Formula, Space group, Case, experiment, Functional, Remark, ω_max(Γ) [cm⁻¹]
Ti3Zn2Ga, "P4/mmm, #123", -1.5% biaxial strain in the (001) plane, -, PBEsol, without LO-TO splitting, 269
Li2GeMoN4, "I-4, #82", -1% biaxial strain in the (001) plane, -, PET-OMAD-S (machine-learned potential), without LO-TO splitting, 904
Mg2Te3O, "P21, #4", -, -, PBEsol, without LO-TO splitting, 632
BaMg2N2, "P-3m1, #164", at 6 GPa, -, PBEsol, without LO-TO splitting, 504
Ti3C2N, "I4/mmm, #139", -, -, PBEsol, without LO-TO splitting, 654
LaPtGa, P63/mmc, -, -, PBEsol, without LO-TO splitting, 196
MgCd2ZnSe4, Pm, at 2 GPa, -, r²SCAN, without LO-TO splitting, 294
Sc3AsS2Se4, "Cm, #8", +2.25% uniaxial strain along [010], -, MACE-MPA-0+D3(BJ) (machine-learned potential), without LO-TO splitting, 298
α-N, Pa-3, at 1 GPa, N2 (Pa-3) at ambient pressure: highest zone-centre phonon 2328 cm⁻¹ (Raman), vdW-DF-cx, without LO-TO splitting, 2267
Cs2GeCl4Br2, "I4/mmm, #139", -, -, r²SCAN, without LO-TO splitting, 284
Zr4CSb2P, "P-3m1, #164", -, -, PBEsol, without LO-TO splitting, 476
B2 ruthenium monoaluminide, -, +4.5% shear strain between [001] and [110], -, HSE06, without LO-TO splitting, 350